Simulation summary

When BaCu$_{6}$O$_{4}$ (Pnc2, #30) (temperature: 300) is calculated with Boltzmann equation in PET-MAD, on a structure that the potential relaxed and DFT didn't, the mean lattice thermal conductivity at 300 K by the Boltzmann equation in a learned potential is 0.68 W/(m K), the lattice thermal conductivity in its best direction at 300 K by the Boltzmann equation in a learned potential is 0.70 W/(m K), the lattice thermal conductivity in its worst direction at 300 K by the Boltzmann equation in a learned potential is 0.66 W/(m K), the ratio of the best direction's lattice thermal conductivity to the worst's at 300 K by the Boltzmann equation in a learned potential is 1.06, the mean lattice thermal conductivity with one isotope of each element at 300 K by the Boltzmann equation in a learned potential is 0.68 W/(m K) and the mean width of the phonons, as a share of their frequency, at 300 K by the Boltzmann equation in a learned potential is 3.98 %.

We ran Boltzmann equation in PET-MAD, on a structure that the potential relaxed and DFT didn't on Ag3TaSe4 (P-43m) (temperature: 300) and found that its mean lattice thermal conductivity at 300 K by the Boltzmann equation in a learned potential is 1.29 W/(m K), its lattice thermal conductivity in its best direction at 300 K by the Boltzmann equation in a learned potential is 1.29 W/(m K), its lattice thermal conductivity in its worst direction at 300 K by the Boltzmann equation in a learned potential is 1.29 W/(m K), its ratio of the best direction's lattice thermal conductivity to the worst's at 300 K by the Boltzmann equation in a learned potential is 1.00, its mean lattice thermal conductivity with one isotope of each element at 300 K by the Boltzmann equation in a learned potential is 1.29 W/(m K) and its mean width of the phonons, as a share of their frequency, at 300 K by the Boltzmann equation in a learned potential is 5.75 %.

When NiCo$_{2}$As$_{2}$O$_{8}$ (C2/m, #12) (temperature: 300) is calculated with Boltzmann equation in PET-OMat, on a structure that the potential relaxed and DFT didn't, the mean lattice thermal conductivity at 300 K by the Boltzmann equation in a learned potential is 8.56 W/(m K), the lattice thermal conductivity in its best direction at 300 K by the Boltzmann equation in a learned potential is 9.36 W/(m K), the lattice thermal conductivity in its worst direction at 300 K by the Boltzmann equation in a learned potential is 8.15 W/(m K), the ratio of the best direction's lattice thermal conductivity to the worst's at 300 K by the Boltzmann equation in a learned potential is 1.15, the mean lattice thermal conductivity with one isotope of each element at 300 K by the Boltzmann equation in a learned potential is 8.59 W/(m K) and the mean width of the phonons, as a share of their frequency, at 300 K by the Boltzmann equation in a learned potential is 1.72 %.

When alpha-AlF3 (R-3c) (temperature: 300, grain: 20) is calculated with Boltzmann equation in PET-MAD, on a structure that the potential relaxed and DFT didn't, the mean lattice thermal conductivity at 300 K by the Boltzmann equation in a learned potential is 19.55 W/(m K), the lattice thermal conductivity in its best direction at 300 K by the Boltzmann equation in a learned potential is 24.13 W/(m K), the lattice thermal conductivity in its worst direction at 300 K by the Boltzmann equation in a learned potential is 17.26 W/(m K), the ratio of the best direction's lattice thermal conductivity to the worst's at 300 K by the Boltzmann equation in a learned potential is 1.40, the mean lattice thermal conductivity with one isotope of each element at 300 K by the Boltzmann equation in a learned potential is 19.55 W/(m K) and the mean width of the phonons, as a share of their frequency, at 300 K by the Boltzmann equation in a learned potential is 1.10 %. As measured, AlF3 (phase not stated) has a thermal conductivity of 0.31 W/(m K) (cross-plane, 0.194-0.544 um film on sapphire).

We ran Boltzmann equation in PET-MAD, on a structure that the potential relaxed and DFT didn't on KZnGa$_{3}$P$_{4}$ (P3m1, #156) (temperature: 300) and found that its mean lattice thermal conductivity at 300 K by the Boltzmann equation in a learned potential is 11.08 W/(m K), its lattice thermal conductivity in its best direction at 300 K by the Boltzmann equation in a learned potential is 15.35 W/(m K), its lattice thermal conductivity in its worst direction at 300 K by the Boltzmann equation in a learned potential is 2.55 W/(m K), its ratio of the best direction's lattice thermal conductivity to the worst's at 300 K by the Boltzmann equation in a learned potential is 6.03, its mean lattice thermal conductivity with one isotope of each element at 300 K by the Boltzmann equation in a learned potential is 11.53 W/(m K) and its mean width of the phonons, as a share of their frequency, at 300 K by the Boltzmann equation in a learned potential is 0.88 %.

When AgZn$_{2}$ScO$_{4}$ (P-3m1, #164) (temperature: 300) is calculated with Boltzmann equation in PET-MAD, on a structure that the potential relaxed and DFT didn't, the mean lattice thermal conductivity at 300 K by the Boltzmann equation in a learned potential is 17.35 W/(m K), the lattice thermal conductivity in its best direction at 300 K by the Boltzmann equation in a learned potential is 20.59 W/(m K), the lattice thermal conductivity in its worst direction at 300 K by the Boltzmann equation in a learned potential is 10.88 W/(m K), the ratio of the best direction's lattice thermal conductivity to the worst's at 300 K by the Boltzmann equation in a learned potential is 1.89, the mean lattice thermal conductivity with one isotope of each element at 300 K by the Boltzmann equation in a learned potential is 18.25 W/(m K) and the mean width of the phonons, as a share of their frequency, at 300 K by the Boltzmann equation in a learned potential is 1.55 %.

We ran Boltzmann equation in PET-OMat, on a structure that the potential relaxed and DFT didn't on CaV$_{2}$O$_{5}$ (Pmmn, #59) (temperature: 300) and found that its mean lattice thermal conductivity at 300 K by the Boltzmann equation in a learned potential is 3.90 W/(m K), its lattice thermal conductivity in its best direction at 300 K by the Boltzmann equation in a learned potential is 4.97 W/(m K), its lattice thermal conductivity in its worst direction at 300 K by the Boltzmann equation in a learned potential is 2.63 W/(m K), its ratio of the best direction's lattice thermal conductivity to the worst's at 300 K by the Boltzmann equation in a learned potential is 1.89, its mean lattice thermal conductivity with one isotope of each element at 300 K by the Boltzmann equation in a learned potential is 3.91 W/(m K) and its mean width of the phonons, as a share of their frequency, at 300 K by the Boltzmann equation in a learned potential is 2.37 %.

When CuAl$_{2}$Si$_{2}$As$_{5}$ (C2, #5) (temperature: 300) is calculated with Boltzmann equation in PET-MAD, on a structure that the potential relaxed and DFT didn't, the mean lattice thermal conductivity at 300 K by the Boltzmann equation in a learned potential is 21.21 W/(m K), the lattice thermal conductivity in its best direction at 300 K by the Boltzmann equation in a learned potential is 22.01 W/(m K), the lattice thermal conductivity in its worst direction at 300 K by the Boltzmann equation in a learned potential is 20.06 W/(m K), the ratio of the best direction's lattice thermal conductivity to the worst's at 300 K by the Boltzmann equation in a learned potential is 1.10, the mean lattice thermal conductivity with one isotope of each element at 300 K by the Boltzmann equation in a learned potential is 21.39 W/(m K) and the mean width of the phonons, as a share of their frequency, at 300 K by the Boltzmann equation in a learned potential is 0.60 %.

We ran Boltzmann equation in PET-MAD, on a structure that the potential relaxed and DFT didn't on LiGaO$_{2}$ (I-42d, #122) (temperature: 300) and found that its mean lattice thermal conductivity at 300 K by the Boltzmann equation in a learned potential is 21.29 W/(m K), its lattice thermal conductivity in its best direction at 300 K by the Boltzmann equation in a learned potential is 26.56 W/(m K), its lattice thermal conductivity in its worst direction at 300 K by the Boltzmann equation in a learned potential is 18.66 W/(m K), its ratio of the best direction's lattice thermal conductivity to the worst's at 300 K by the Boltzmann equation in a learned potential is 1.42, its mean lattice thermal conductivity with one isotope of each element at 300 K by the Boltzmann equation in a learned potential is 21.81 W/(m K) and its mean width of the phonons, as a share of their frequency, at 300 K by the Boltzmann equation in a learned potential is 0.86 %. Experimentally, LiGaO2 (Pna21) has a thermal conductivity of 17 W/(m K) (single crystal, 295 K, 3-omega).

When CaPdO$_{2}$ (C2/m, #12) (temperature: 300) is calculated with Boltzmann equation in PET-MAD, on a structure that the potential relaxed and DFT didn't, the mean lattice thermal conductivity at 300 K by the Boltzmann equation in a learned potential is 22.11 W/(m K), the lattice thermal conductivity in its best direction at 300 K by the Boltzmann equation in a learned potential is 37.33 W/(m K), the lattice thermal conductivity in its worst direction at 300 K by the Boltzmann equation in a learned potential is 10.23 W/(m K), the ratio of the best direction's lattice thermal conductivity to the worst's at 300 K by the Boltzmann equation in a learned potential is 3.65, the mean lattice thermal conductivity with one isotope of each element at 300 K by the Boltzmann equation in a learned potential is 22.91 W/(m K) and the mean width of the phonons, as a share of their frequency, at 300 K by the Boltzmann equation in a learned potential is 1.29 %.

When ZnO (P4$_{2}$/mnm, #136) (temperature: 300) is calculated with Boltzmann equation in PET-MAD, on a structure that the potential relaxed and DFT didn't, the mean lattice thermal conductivity at 300 K by the Boltzmann equation in a learned potential is 28.46 W/(m K), the lattice thermal conductivity in its best direction at 300 K by the Boltzmann equation in a learned potential is 33.30 W/(m K), the lattice thermal conductivity in its worst direction at 300 K by the Boltzmann equation in a learned potential is 26.05 W/(m K), the ratio of the best direction's lattice thermal conductivity to the worst's at 300 K by the Boltzmann equation in a learned potential is 1.28, the mean lattice thermal conductivity with one isotope of each element at 300 K by the Boltzmann equation in a learned potential is 30.57 W/(m K) and the mean width of the phonons, as a share of their frequency, at 300 K by the Boltzmann equation in a learned potential is 1.40 %. As measured, ZnO (wurtzite, P63mc) has a thermal conductivity of 60 W/(m K) (300 K).

When Ni$_{8}$CSe$_{3}$O$_{12}$F$_{8}$ (Pm, #6) (temperature: 300) is calculated with Boltzmann equation in PET-OMat, on a structure that the potential relaxed and DFT didn't, the mean lattice thermal conductivity at 300 K by the Boltzmann equation in a learned potential is 4.16 W/(m K), the lattice thermal conductivity in its best direction at 300 K by the Boltzmann equation in a learned potential is 4.59 W/(m K), the lattice thermal conductivity in its worst direction at 300 K by the Boltzmann equation in a learned potential is 3.80 W/(m K), the ratio of the best direction's lattice thermal conductivity to the worst's at 300 K by the Boltzmann equation in a learned potential is 1.21, the mean lattice thermal conductivity with one isotope of each element at 300 K by the Boltzmann equation in a learned potential is 4.19 W/(m K) and the mean width of the phonons, as a share of their frequency, at 300 K by the Boltzmann equation in a learned potential is 1.87 %.